| Compound | Symmetry | Case | Method | Result | experiment |
|---|---|---|---|---|---|
| rock-salt NaBr | Fm-3m | - | B3LYP | formation energy per atom -1.8 eV per atom | formation enthalpy -361 kJ/mol, or -1.87 eV/atom (cubic, 298 K) |
| Na6Si3OS8 | P21/c | structure relaxed at the r²SCAN level | HSE06 with spin-orbit coupling | calculated electronic band gap 4.6 eV | Na6Si3OS8 (monoclinic): band gap 3.57 eV |
| CdSiP2 | I-42d | - | DFT (PBEsol) | v_L 5.83 km/s; transverse sound velocity 3.17 km/s; Debye temperature 379 K | Debye temperature 282 K (chalcopyrite) |
| Cd2SiO4 | Fddd | - | DFT (PBEsol) | cell volume per atom 12 A^3/atom | - |
| chalcopyrite CuGaSe2 | - | - | AM05 | unit cell dimension a 5.585 Å; lattice constant c 11.099 Å | a = 5.612 Å |
| Rb4Ge(P2S6)2 | C2/c | - | r2SCAN+rVV10 | cohesive energy 3.60 eV per atom | - |
| KGaSnSe4 | I222 | - | HSE06 hybrid DFT | cell volume per atom 33 A^3/atom | - |
| tetragonal CsPb2Br5 | - | - | PBE0, Reuss's bound, as under hydrostatic pressure | bulk modulus B 10 GPa | bulk modulus 11.5 GPa (tetragonal layered, high-pressure diffraction) |